Calculated properties

| crystal | symmetry | method | remark | result | measured |
|---|---|---|---|---|---|
| Pb4Se3S | Pm-3m | r²SCAN | - | modulus of rigidity (Hill average) 29.42 GPa; E_Hill 74.40 GPa; E_mix (ref. PbSe and PbS, both Fm-3m) 9.269 meV per atom; ν_VRH 0.264; speed of sound (longitudinal, polycrystalline) 3.409 km/s; isotropic aggregate VS 1.930 km/s | - |
| B3 ZnO | - | GGA-PBEsol | - | modulus of rigidity (Hill average) 38.81 GPa; E_Hill 106.9 GPa; elastic constant C11 169.5 GPa; elastic constant C12 132.7 GPa; elastic constant C44 63.59 GPa | ZnO (P63mc): shear modulus = 45.6 GPa (ceramic, pore-free), Young's modulus = 123.6 GPa (single crystal, 298 K) |
| Mg2Zn3O5 | R3m | MACE-MPA-0 (machine-learned potential) | - | modulus of rigidity (Hill average) 44.75 GPa; E_Hill 119.9 GPa; elastic constant C11 202.3 GPa; elastic constant C12 93.27 GPa; elastic constant C13 77.33 GPa; elastic constant C33 219.6 GPa | - |
| PdPt2Au2Ag | Amm2 | EAM (force field) | - | modulus of rigidity (Hill average) 41.35 GPa; E_Hill 115.3 GPa; largest normal-mode wavenumber at the simulation cell's Brillouin-zone center 178.7 cm^-1; E_mix (ref. Pt3Au2Ag and Pd3Au2Ag, both Amm2) -2.889 meV per atom | - |
| Cd4Zn2TeS5 | C2 | Stillinger-Weber (force field) | - | modulus of rigidity (Hill average) 36.90 GPa; E_Hill 93.32 GPa; largest normal-mode wavenumber at the simulation cell's Brillouin-zone center 430.4 cm^-1; E_mix (ref. Cd2ZnTe3 and Cd2ZnS3, both C2) 18.57 meV per atom; ν_VRH 0.264; speed of sound (longitudinal, polycrystalline) 4.848 km/s | - |
| PbCdTe2 | R-3m | PET-OMAD-S (machine-learned potential) | - | modulus of rigidity (Hill average) 19.33 GPa; E_Hill 50.81 GPa; elastic constant C11 70.12 GPa; elastic constant C12 32.37 GPa; elastic constant C13 35.11 GPa; elastic constant C33 64.95 GPa | - |
| GaAl6N7 | R3m | MACE-MPA-0 (machine-learned potential) | - | modulus of rigidity (Hill average) 113.1 GPa; E_Hill 284.8 GPa; elastic constant C11 379.2 GPa; elastic constant C12 120.7 GPa; elastic constant C13 88.82 GPa; elastic constant C33 416.3 GPa | - |
| In6Ga6TeS2Se9 | P31m | PET-OMAD-S+D3(BJ) (machine-learned potential) | - | modulus of rigidity (Hill average) 18.07 GPa; E_Hill 46.21 GPa; largest normal-mode wavenumber at the simulation cell's Brillouin-zone center 307.1 cm^-1 | - |
| InAs | - | PET-OMAD-S (machine-learned potential) | - | modulus of rigidity (Hill average) 26.31 GPa; E_Hill 67.93 GPa; elastic constant C11 76.66 GPa; elastic constant C12 43.00 GPa; elastic constant C44 35.49 GPa; ν_VRH 0.291 | shear modulus = 28 GPa, Young's modulus = 76 GPa (polycrystal), C11 = 83 GPa, C12 = 45.26 GPa (zincblende, 298 K, n-type, ultrasound), C44 = 39.6 GPa (single crystal, 298 K, adiabatic), Poisson's ratio = 0.3 |
| coloradoite (HgTe) | - | PET-OMat-S (machine-learned potential) | - | modulus of rigidity (Hill average) 17.60 GPa; E_Hill 45.36 GPa; elastic constant C11 50.36 GPa; elastic constant C12 28.53 GPa; elastic constant C44 24.24 GPa; ν_VRH 0.289 | shear modulus = 14.6 GPa (290 K, Hill average from single-crystal stiffnesses), Young's modulus = 39.4 GPa (290 K, Hill average from single-crystal stiffnesses), C11 = 54.8 GPa (zincblende, 290 K), C12 = 38.1 GPa (zincblende, 290 K), C44 = 21.1 GPa (single crystal), Poisson's ratio = 0.344 (isotropic average of measured elastic constants) |
| MgCdIn4O8 | F-43m | revPBE+D3(BJ) | - | modulus of rigidity (Hill average) 44.85 GPa; E_Hill 120.7 GPa; elastic constant C11 170.9 GPa; elastic constant C12 109.5 GPa | - |
| RbRu2Ge2 | Fddd | MACE-MPA-0 (machine-learned potential) | - | modulus of rigidity (Hill average) 28.18 GPa; E_Hill 75.55 GPa | - |
| ZrTiO4 | I-4m2 | rigid-ion Morse (force field) | - | modulus of rigidity (Hill average) 76.79 GPa; E_Hill 203.5 GPa; E_mix (ref. TiO2 and ZrO2, both I41/amd) 34.66 meV per atom; ν_VRH 0.325; speed of sound (longitudinal, polycrystalline) 8.251 km/s; isotropic aggregate VS 4.201 km/s | ZrTiO4 (alloy, Pbcn): Young's modulus = 161 GPa (impulse excitation on ceramics of several porosities) |
| Al4InAs3Sb2 | Cm | PET-MAD-S 1.6 (machine-learned potential) | - | modulus of rigidity (Hill average) 31.29 GPa; E_Hill 79.43 GPa; largest normal-mode wavenumber at the simulation cell's Brillouin-zone center 349.1 cm^-1; E_mix (ref. In5As3Sb2 and Al5As3Sb2, both Cm) 10.23 meV per atom; ν_VRH 0.269; Vickers hardness predicted by an empirical model 4.725 GPa | - |
| Ta3Ge4Si2 | C2 | PET-OMat-S (machine-learned potential) | - | modulus of rigidity (Hill average) 102.7 GPa; E_Hill 253.7 GPa; ν_VRH 0.236; speed of sound (longitudinal, polycrystalline) 5.356 km/s; isotropic aggregate VS 3.150 km/s; Debye temperature ΘD from the average sound velocity 413.7 K | - |
| ZrMoIr2Si2 | Pmc2_1 | MACE-MPA-0 (machine-learned potential) | - | modulus of rigidity (Hill average) 105.1 GPa; E_Hill 274.9 GPa; ν_VRH 0.307; speed of sound (longitudinal, polycrystalline) 5.734 km/s; isotropic aggregate VS 3.025 km/s; Debye temperature ΘD from the average sound velocity 407.2 K | - |
| MnFePdNi | Pmm2 | PET-OMat-S (machine-learned potential) | - | modulus of rigidity (Hill average) 61.56 GPa; E_Hill 161.8 GPa; ν_VRH 0.314; speed of sound (longitudinal, polycrystalline) 5.090 km/s; isotropic aggregate VS 2.651 km/s; Debye temperature ΘD from the average sound velocity 374.9 K | - |
| Zr2RuFeSe2 | R3m | GGA-PBE | doubtful | modulus of rigidity (Hill average) 56.35 GPa; E_Hill 149.2 GPa; elastic constant C11 210.8 GPa; elastic constant C12 106.6 GPa; elastic constant C13 105.7 GPa; elastic constant C33 216.4 GPa | - |
| Sn2GeSi | P-4m2 | LAK | - | modulus of rigidity (Hill average) 39.61 GPa; E_Hill 95.51 GPa; elastic constant C11 112.5 GPa; elastic constant C12 14.77 GPa | - |
| AgTaS3 | Pnma | PET-OMat-S+D3(BJ) (machine-learned potential) | - | modulus of rigidity (Hill average) 15.74 GPa; E_Hill 40.84 GPa; ν_VRH 0.297 | - |
| NbN | I4_1md | GGA-PBE | - | modulus of rigidity (Hill average) 231.9 GPa; E_Hill 558.0 GPa; elastic constant C11 686.3 GPa; elastic constant C12 142.8 GPa; elastic constant C13 139.5 GPa; elastic constant C33 608.1 GPa | NbN (hexagonal epsilon-NbN, P63/mmc): shear modulus = 200.5 GPa (ceramic, 300 K, ultrasonic interferometry); NbN (ε, hexagonal, P63/mmc): Young's modulus = 480 GPa |
| Pd4Te3S5 | R3 | MACE-MPA-0 (machine-learned potential) | - | modulus of rigidity (Hill average) 14.80 GPa; E_Hill 41.06 GPa; largest normal-mode wavenumber at the simulation cell's Brillouin-zone center 419.4 cm^-1 | - |
| Ge2SnN4 | Cc | GGA-PBE | - | modulus of rigidity (Hill average) 70.19 GPa; E_Hill 180.0 GPa; largest normal-mode wavenumber at the simulation cell's Brillouin-zone center 809.9 cm^-1 | - |
| YCo3NiB | P6/mmm | SevenNet-l3i5 (machine-learned potential) | - | modulus of rigidity (Hill average) 55.13 GPa; E_Hill 149.2 GPa; elastic constant C11 236.4 GPa; elastic constant C12 144.3 GPa; elastic constant C13 123.9 GPa; elastic constant C33 274.4 GPa | - |
| HfSnS2Se2 | P2/m | MACE-MPA-0+D3(BJ) (machine-learned potential) | - | modulus of rigidity (Hill average) 21.90 GPa; E_Hill 54.62 GPa; ν_VRH 0.247 | - |
| GeSnO4 | P2_1/c | rigid-ion Morse (force field) | - | modulus of rigidity (Hill average) 137.1 GPa; E_Hill 346.4 GPa | - |
| Mg2SnSiN4 | I-4 | PET-MAD-S 1.6+D3(BJ) (machine-learned potential) | - | modulus of rigidity (Hill average) 86.34 GPa; E_Hill 218.2 GPa; elastic constant C11 230.4 GPa; elastic constant C12 101.7 GPa; elastic constant C13 128.9 GPa; elastic constant C33 205.6 GPa | - |
| Zr2NiZnAl2 | C2/m | PET-OMat-S (machine-learned potential) | - | modulus of rigidity (Hill average) 54.93 GPa; E_Hill 141.8 GPa | - |
| Mn2PdNi | P4/mmm | PET-OMat-S (machine-learned potential) | - | modulus of rigidity (Hill average) 47.92 GPa; E_Hill 128.2 GPa; elastic constant C11 177.2 GPa; elastic constant C12 79.21 GPa; elastic constant C13 132.6 GPa; elastic constant C33 175.1 GPa | - |
| Hg3ZnSe2Te2 | Pm | Stillinger-Weber (force field) | - | modulus of rigidity (Hill average) 17.05 GPa; E_Hill 45.83 GPa; ν_VRH 0.344; speed of sound (longitudinal, polycrystalline) 3.058 km/s; isotropic aggregate VS 1.492 km/s; Debye temperature ΘD from the average sound velocity 161.9 K | - |
| SnPbSi2Ge4 | I-4 | GFN1-xTB (tight binding) | - | modulus of rigidity (Hill average) 29.69 GPa; E_Hill 77.93 GPa; largest normal-mode wavenumber at the simulation cell's Brillouin-zone center 335.4 cm^-1; ν_VRH 0.312; speed of sound (longitudinal, polycrystalline) 4.508 km/s; isotropic aggregate VS 2.355 km/s | - |
| Zr2InN3 | Immm | MACE-MPA-0 (machine-learned potential) | - | modulus of rigidity (Hill average) 76.43 GPa; E_Hill 203.3 GPa; largest normal-mode wavenumber at the simulation cell's Brillouin-zone center 402.4 cm^-1; E_mix (ref. ZrN and InN, both Fm-3m) 131.5 meV per atom; ν_VRH 0.330; speed of sound (longitudinal, polycrystalline) 6.334 km/s | - |